Simulation summary

Formula; Space group; Case; measured; Method; Remark; Calculated band gap [eV]
Ca3SiN; Pm-3m, no. 221; -; -; LAK; -; 0.00
BiSbSeTe2; -; isolated sheet; -; vdW-DF2; -; 0.82
CdTe (cadmium telluride); -; -; band gap 1.5 eV (zinc blende); PBE0@PBE; -; 1.99
GeSb2Se2Te2; R3m; -; -; GGA-PBE; -; 0.42
WMoSe3Te; P3m1, no. 156; -; -; HSE06@PBE; -; 1.05
SnSiC2; R3m; (11-20) surface, 5.0 Å film; -; DFT-LDA; doubtful: the gap is so narrow that the bands may be crossed or inverted; 0.13
GeI2 (germanium diiodide); R-3m, no. 166; isolated sheet, 2 ML; bulk GeI2 (P-3m1): band gap 2.59 eV (optical measurement); PBE0@PBE; -; 3.41
AlBN2; -; (11-20)-oriented film, thickness ~7 Å, Sb replacing the outermost N atoms; -; HSE06@PBE; -; 1.84
tellurium-I; -; -; band gap 0.33 eV; GGA-PBE; -; 0.00
GeBiSbSe4; R3m, no. 160; -; -; rev-vdW-DF2; -; 0.30
BN; F-43m; -; band gap 6.1 eV (zinc blende, indirect); GGA-PBE; -; 4.48
InAlSe3; Cc, no. 9; -; -; HSE; -; 2.08
Nb2C (diniobium carbide); -; (10-10)-oriented film, thickness ~8 Å, Ta replacing the outermost Nb atoms; -; GGA-PBE; -; 0.00
Li2ZrN2 (lithium zirconium nitride); P-3m1, no. 164; -; -; HSE06@PBE; -; 2.99
SnSiO4; Cmmm, no. 65; -; -; HSE06@PBE; -; 4.13
ScVSi2; Pmn21; (100) surface, 7.2 Å film; -; DFT-LDA; -; 0.00
NiPd3AgCuIn2; Pm; -; -; AM05; -; 0.00
Pt2SSe3; -; isolated sheet; -; TPSS; -; 1.50
ilmenite sodium bismuthate; -; (11-20) face, film thickness 8.4 Å; bulk NaBiO3 (R-3): optical gap 2.6 eV (at an unstated temperature); HSE; -; 2.41
Mo3Te2Se4; -; isolated sheet; -; PBE0@PBE; -; 2.44
GaInSb2; P3m1, no. 156; -; Ga0.5In0.5Sb (alloy, F-43m): band gap 0.34 eV; HSEsol; -; 0.00
matlockite-type BaFCl; P4/nmm, no. 129; (100) face, film thickness 6.5 Å; -; PBE0@PBE; -; 6.47
TaTiC2; P4/mmm, no. 123; (110) face, film thickness 4.4 Å; -; GGA-PBE; -; 0.00
Al2Se3 (aluminum selenide); Cc, no. 9; (010) face, film thickness 13.4 Å; bulk Al2Se3 (α, monoclinic, Cc): band gap 3.1 eV; PBEsol+D3; -; 1.82
monoclinic GaAlO3; -; (100) face, film thickness 5.8 Å; GaAlO3 (alloy, R-3c): band gap 6.45 eV (film, XPS energy-loss onset); HSE06@PBE; -; 4.92
PdNi; -; (100)-oriented film, roughly 13 Å in thickness, a {111} face of the cubic parent, outermost palladium substituted with copper; -; vdW-DF-C09; -; 0.00
InGa2P3; Cmc21, no. 36; -; -; r²SCAN; -; 1.51
Ag2In3; -; (0001)-oriented film, roughly 12 angstroms thick; -; GGA-PBEsol; -; 0.00
Mg2Zn3CdSSe5; P3m1, no. 156; -; -; HSE; -; 2.13
Ru2GeSi; P21, no. 4; -; RuSi0.5Ge0.5 (alloy, P213): band gap 0.2 eV (electrical transport); HSE; doubtful: the step to a band edge, which was taken from another method's bands, may not hold here; 0.65
NaSrPbLaTi4O12; P-42m, no. 111; -; -; HSE; -; 2.90
Na2PtH6; Fm-3m; (110) surface, 7.7 Å film; -; r²SCAN; -; 4.17